[PBE] baddeleyite (ZrO2), (010) surface plane, 10.5 Å thin film: conduction band minimum below the vacuum level = 1.6 eV; vs experimental value: ZrO2 (phase not stated): electron affinity = 2.4 eV
[r2SCAN+rVV10] L10 PdNi (P4/mmm), (110) surface, 7.5 Å film: average DOS within approximately ±0.2 eV of the Fermi level = 1.179 states/eV per atom, spin polarisation near the Fermi level = -74.62 %, largest atomic spin magnetic moment = 1.065 μ_B
[SevenNet-0 (machine-learned potential)] monoclinic Pb2WO5 (C2/m): volume = 19 Å³ per atom
[PBEsol] orthorhombic HfNb2MnP2 (Pmn21): magnetic moment = 0.3 μB per atom
[PET-OMat-S (machine-learned potential)] orthorhombic Cu7AgCd4 (Amm2): polycrystalline shear modulus in the Voigt-Reuss-Hill approximation = 22.04 GPa, Young's modulus E in the Hill approximation = 61.20 GPa, ω_max(Γ) of the simulation cell = 269.2 cm-1
[PBE] tetragonal Cs2Pb2I5Br (I4/mmm): volume = 51 Å³ per atom
[PBE+D3(BJ)] triclinic BiSb3Se2Te4 (P1): cell length a = 4.214 Å, lattice parameter b = 7.311 Å, cell parameter along the c axis = 10.11 Å
[PBEsol] monoclinic Sn3GeSi2N8 (Pm), neutral N-site vacancy (site 1 of 8), 28 atoms per supercell: average outward movement of the atoms coordinating the defect site = -0.053 Å, displacement d_max of the most displaced host atom = 0.335 Å
[MACE-MPA-0 (machine-learned potential)] Zn4Hg4S4TeSe3 (P3m1): C44 = 14.81 GPa, ω_max(Γ) of the simulation cell = 266.7 cm-1, formation energy referenced to the P3m1 phases of ZnHgSSe and ZnHgSTe = 3.365 meV/atom
[r2SCAN+D3(BJ)-ATM] normal spinel Mg2SnO4 (Fd-3m): incompressibility = 161 GPa
[PBE] rhombohedral ordered AlP0.5Sb0.5 (11-20) surface (R3m), 14.4 Å thin film: ionization energy = 4.6 eV
[r2SCAN] orthorhombic Si2C (C2221): volume = 12 Å³ per atom
[PBE] tetragonal Sr2HfTiO6 (100) surface (I4/m), 5.6 Å thin film: conduction band minimum below the vacuum level = 1.7 eV
[PBE] rhombohedral ordered Si0.5Ge0.5 (R3m), neutral Ge self-interstitial, in the germanium-rich limit, using a cell of 32 atoms (remark: doubtful): formation energy = 3.3 eV
[PBEsol] Rh (Fm-3m), (110) surface, 8.0 Å film: electron work function = 4.6 eV; vs experimental value: work function = 4.8 eV ((110) face)
[PET-OMat-S (machine-learned potential)] HfO2 (P42/nmc), (100) surface, 9.0 Å film: surface energy per unit area = 1.5 J m⁻²
[HSE06@PBE] AgBP2S6 (C2), sheet, 2 layers: calculated band-gap energy = 2.2 eV
[PBE] HfSiO4 (I-4m2) (remark: doubtful): hole effective mass (harmonic mean over directions) = 4.975 m₀
[vdW-DF-cx] θ-Al2Cu (101) surface (I4/mcm), 9.4 Å thin film (remark: doubtful: it includes the strain energy of another functional's geometry): surface energy per unit area = 1.6 J m⁻²
[rSCAN] monoclinic Hf3Ti2MoN6 (Pm), substitutional Cl on the N site (next to 1 Hf, 2 Mo and 3 Ti), doped with 16.7% chlorine: average DOS within approximately ±0.4 eV of the Fermi level = 0.328 states/eV per atom
[SevenNet-l3i5+D3(BJ) (machine-learned potential)] BiSbO2Br2 (Imma): incompressibility = 37 GPa
[PW91] Ga2SeTe, sheet (remark: doubtful): ionization energy = 5.3 eV
[PBE] orthorhombic TiSi (Cmmm), substitutional Hf on the Ti site, on 1 of 16 sublattice sites: energy of substitution = 0.3 eV
[PBE] orthorhombic Sc2GaN3 (010) surface (Immm), 9.0 Å thin film: calculated band-gap energy = 1.0 eV